Calculated properties

SevenNet-0 (machine-learned potential) run on TiTaNbO6 [C2/m] (remark: without LO-TO splitting) finished: highest zone-center phonon frequency = 727 cm-1
PBEsol run on VW₃ [Cmmm], +1.6% biaxial strain in the (010) plane (remark: without LO-TO splitting) finished: highest zone-center phonon frequency = 259 cm-1
LDA run on ReO3-type tungstia, -0.8% biaxial strain in the (110) plane (remark: without LO-TO splitting) finished: highest zone-center phonon frequency = 602 cm-1
PET-OMat-S (machine-learned potential) run on Ti₃SeS₂ [P6̄m2] (remark: without LO-TO splitting) finished: highest zone-center phonon frequency = 353 cm-1
MACE-MPA-0 (machine-learned potential) run on PdCu₃ [Pm3̄m], on the lattice of PdAu3 (remark: without LO-TO splitting) finished: highest zone-center phonon frequency = 72 cm-1
rev-vdW-DF2 run on AuO2 [R-3m] (remark: without LO-TO splitting) finished: highest zone-center phonon frequency = 455 cm-1
MACE-MPA-0 (machine-learned potential) run on RbMgHBr2 [Pmmm] (remark: without LO-TO splitting) finished: highest zone-center phonon frequency = 1025 cm-1
PBE run on Sc₃In₂N₅ [R3̄m], +0.75% biaxial strain in the (0001) plane (remark: without LO-TO splitting) finished: highest zone-center phonon frequency = 595 cm-1
PET-OMAD-S (machine-learned potential) run on titanium [P6/mmm], at 2 GPa (remark: without LO-TO splitting) finished: highest zone-center phonon frequency = 209 cm-1
SevenNet-0 (machine-learned potential) run on HfZrTiN₃ [P3m1] (remark: without LO-TO splitting) finished: highest zone-center phonon frequency = 541 cm-1
PET-MAD-S 1.6 (machine-learned potential) run on Na₄BN₂Cl [P4/mmm] (remark: without LO-TO splitting) finished: highest zone-center phonon frequency = 1696 cm-1
PBE run on Al₂NP [P4̄m2], +2.4% biaxial strain in the (110) plane (remark: without LO-TO splitting) finished: highest zone-center phonon frequency = 490 cm-1
PET-OMat-S+D3(BJ) (machine-learned potential) run on ZnSiN2 [R3m], +2.4% biaxial strain in the (0001) plane, other dimensions held (remark: without LO-TO splitting) finished: highest zone-center phonon frequency = 975 cm-1
r2SCAN run on BeZnS₂ [R3m], +3% biaxial strain in the (0001) plane (remark: without LO-TO splitting) finished: highest zone-center phonon frequency = 568 cm-1
PBE run on Sr2CaCl6 [I4/mmm] (remark: without LO-TO splitting) finished: highest zone-center phonon frequency = 269 cm-1
PBE run on CsBa₂AsCl₂ [P6̄m2] (remark: without LO-TO splitting) finished: highest zone-center phonon frequency = 160 cm-1
PET-OMAD-S (machine-learned potential) run on TiTaW2N4 [P3m1] (remark: without LO-TO splitting) finished: highest zone-center phonon frequency = 712 cm-1
PBE run on potassium scandium tetrafluoride [I4̄m2] (remark: without LO-TO splitting) finished: highest zone-center phonon frequency = 564 cm-1
rev-vdW-DF2 run on calomel (mercury monochloride) (remark: without LO-TO splitting) finished: highest zone-center phonon frequency = 255 cm-1; vs expt.: highest zone-centre phonon = 270 cm⁻¹ (A1g symmetric Hg-Cl stretch, Raman)
CHGNet 0.3.0 (machine-learned potential) run on WTi₃O₈ [C2/m] (remark: without LO-TO splitting) finished: highest zone-center phonon frequency = 627 cm-1
PBE run on In₄SbP₃ [P4̄3m], +2.4% biaxial strain in the (001) plane (remark: without LO-TO splitting) finished: highest zone-center phonon frequency = 277 cm-1
PBE run on In₂GaAs₃ [Imm2] (remark: without LO-TO splitting) finished: highest zone-center phonon frequency = 235 cm-1
r2SCAN run on Ca₂ZrTiO₆ [P4/mmm] (remark: without LO-TO splitting) finished: highest zone-center phonon frequency = 831 cm-1
PET-OMat-S (machine-learned potential) run on TiRhAl2 [Pmc21] (remark: without LO-TO splitting) finished: highest zone-center phonon frequency = 375 cm-1
PBEsol run on LiRhAl₂ [Fm3̄m], -1% biaxial strain in the (001) plane (remark: without LO-TO splitting) finished: highest zone-center phonon frequency = 460 cm-1
SevenNet-0 (machine-learned potential) run on AuCoAs [P6̄2m] (remark: doubtful: it relaxed to a cell whose proportions differ from the given one's by over 8%; without LO-TO splitting) finished: highest zone-center phonon frequency = 211 cm-1
PBE run on Mg₄ZrN₄ [P4̄3m], +0.5% biaxial strain in the (001) plane (remark: without LO-TO splitting) finished: highest zone-center phonon frequency = 640 cm-1
vdW-DF-C09 run on Cu3Au-type TaIr₃, +1.5% biaxial strain in the (001) plane (remark: without LO-TO splitting) finished: highest zone-center phonon frequency = 178 cm-1
PBE+D3(BJ) run on 1T-stannic selenide [P3̄m1] (remark: without LO-TO splitting) finished: highest zone-center phonon frequency = 240 cm-1
PET-OMAD-S (machine-learned potential) run on TiWN [Cm] (remark: without LO-TO splitting) finished: highest zone-center phonon frequency = 641 cm-1
PET-OMat-S (machine-learned potential) run on M-YTaO4 [C2/c] (remark: without LO-TO splitting) finished: highest zone-center phonon frequency = 794 cm-1; vs expt.: highest zone-centre phonon = 825 cm⁻¹ (powder, Raman at room temperature)
optB86b-vdW run on hexagonal trisodium bismuthide [P6₃/mmc] (remark: without LO-TO splitting) finished: highest zone-center phonon frequency = 183 cm-1